We ran hybrid DFT (HSE06) on FeO5ScSr2 in Cmc2_1, #36 and found that its calculated band-gap energy is 4.21 eV.
When C14H18Cl2N2O2Ti in Cc is calculated with hybrid DFT (HSE06), the calculated band-gap energy is 4.49 eV.
We ran hybrid DFT (HSE06) on C27H18Br2 in C2, #5 and found that its calculated band-gap energy is 4.05 eV.
We ran r2SCAN+rVV10 on Ag3Te4V in Pmn2_1, #31 and found that its calculated band-gap energy is 0.21 eV.
We ran hybrid DFT (HSE06) on BiMnVO5 in P-1 and found that its calculated band-gap energy is 2.27 eV. In experiments on BiMnVO5 (P-1), the band gap is 1.8 eV (powder, diffuse reflectance).
When C2H5LiO2 in Pbca, #61 is calculated with hybrid DFT (HSE06), the calculated band-gap energy is 6.69 eV.
We ran hybrid DFT (HSE06) on La5Tc2O12 in C2/m and found that its calculated band-gap energy is 0.57 eV.
When C11H14O3 in P1 is calculated with hybrid DFT (HSE06), the calculated band-gap energy is 5.68 eV.